Within HSE06 with spin-orbit coupling, alpha-magnesium hydride (r²SCAN-relaxed geometry) is found to have a computed VBM–CBM gap of 4.8 eV.
CsMnBr3 (cesium manganese bromide) [P6_3/mmc, no. 194] was studied in HSE06+D3, where its computed VBM–CBM gap equals 4.8 eV.
Ba4Ge3S9Cl2 [P6_3, no. 173] was studied in r²SCAN0, where its computed VBM–CBM gap equals 4.9 eV. As measured, it has a band gap of 2.91 eV (hexagonal).
Within HSE06+D3, ReO3-type scandium fluoride is found to have a computed VBM–CBM gap of 8.8 eV.
Within revTPSS, rock-salt RbI [Fm-3m] is found to have a computed VBM–CBM gap of 4.2 eV. When RbI (Fm-3m) is measured, the optical gap is 5.7 eV (lowest absorption peak).
Pb3O4 (red lead) [P4_2/mbc, no. 135] (r²SCAN-relaxed geometry) was studied in QSGW with the vertex, where its computed VBM–CBM gap equals 3.0 eV. Measurements on it find a band gap of 2.14 eV (red lead).
Within GLLB-SC, Ba2YInTe5 [Cmc21] (on the r2SCAN+rVV10 structure) is found to have a computed VBM–CBM gap of 1.5 eV. In the lab, it shows a band gap of 1.36 eV (powder, diffuse reflectance).
CrF2 (chromium(II) fluoride) [P2_1/c, no. 14] was studied in r²SCAN+D3 (remark: D3 may have made this false), where its computed VBM–CBM gap equals 1.4 eV.
antifluorite Na2S [Fm-3m] was studied in HSEsol, where its computed VBM–CBM gap equals 3.5 eV.
Within vdW-DF3-opt2, Bi2ZnB2O7 [Pba2] is found to have a computed VBM–CBM gap of 2.5 eV. Experiment gives Bi2ZnB2O7 (phase not stated) a band gap of 3.03 eV.
rock-salt RbF [Fm-3m] (on the r2SCAN structure) was studied in HLE17, where its computed VBM–CBM gap equals 7.7 eV. In the lab, it shows a band gap of 10.4 eV.
Within DFT-PBE, demicheleite-(I) (BiSI) [Pnma] (remark: it relaxed far from the starting structure) is found to have a computed VBM–CBM gap of 1.9 eV. Measurements on it find a band gap of 1.56 eV (experimental value quoted from Springer Materials).
beta-gallium(II) sulfide [P6_3/mmc, no. 194] was studied in DFT-PBE, where its computed VBM–CBM gap equals 2.0 eV. Experimentally, it has a band gap of 2.52 eV (layered hexagonal, photoconductivity spectroscopy).
Within vdW-DF-cx, Be3Al2Si6O18 beryl is found to have a computed VBM–CBM gap of 5.2 eV. Experiment gives it a band gap of 8.9 eV (single crystal, 300 K, estimate from VUV reflection and luminescence excitation spectra).
Within HSE06, corrected for spin-orbit coupling, Tl2Te (thallium(I) telluride) [C2/c, no. 15] is found to have a computed VBM–CBM gap of 0.7 eV.
MgCr2O4 (magnesium chromite) [Cmcm, no. 63] was studied in vdW-DF3-opt2, where its computed VBM–CBM gap equals 1.4 eV. As measured, MgCr2O4 (Fd-3m) has a band gap of 3.47 eV (nanostructure, UV-vis absorbance).
Within DFT (r2SCAN), orthorhombic GeS2 [Fdd2] is found to have a computed VBM–CBM gap of 2.8 eV. As measured, GeS2 (amorphous) has an optical gap of 3.07 eV.
Within PBE0, Eu3In2P4 [Pnnm, no. 58] is found to have a computed VBM–CBM gap of 1.1 eV. When it is measured, the band gap is 0.5 eV (approximate, from ln rho = Eg/2kT fit over 130-300 K, resistivity vs temperature).
orthorhombic germanium selenide was studied in PBE+D3 (remark: D3 may have made this false), where its computed VBM–CBM gap equals 0.7 eV. In the lab, it shows a band gap of 1.14 eV (orthorhombic, single crystal).
Tl4CdI6 [P4/mnc, no. 128] (r2SCAN+rVV10 optimized structure) was studied in G₀W₀@r²SCAN, where its computed VBM–CBM gap equals 3.3 eV. As measured, it has an optical gap of 2.8 eV (at an unstated temperature).
Within r²SCAN+U, with Eu²⁺ and U = 5 eV, EuCd2P2 [P-3m1, no. 164] (r²SCAN-relaxed geometry) is found to have a computed VBM–CBM gap of 0.8 eV. As measured, it has a band gap of 1.23 eV (4 K, infrared transmission edge).
linnaeite (tricobalt tetrasulfide) was studied in rVV10, where its computed VBM–CBM gap equals 0.0 eV.
Cs2HgSe2 [Pbam] was studied in r²SCAN+D4, where its computed VBM–CBM gap equals 2.3 eV. In the lab, it shows an optical gap of 3.0 eV (at an unstated temperature, by diffuse reflectance, on a powder).
Ca12Al14O33 [I-4] (on the r2SCAN structure) was studied in evGW0, where its computed VBM–CBM gap equals 4.3 eV. When Ca12Al14O33 (C12A7 cage structure, I-43d) is measured, the optical gap is 5.0 eV (approximate value).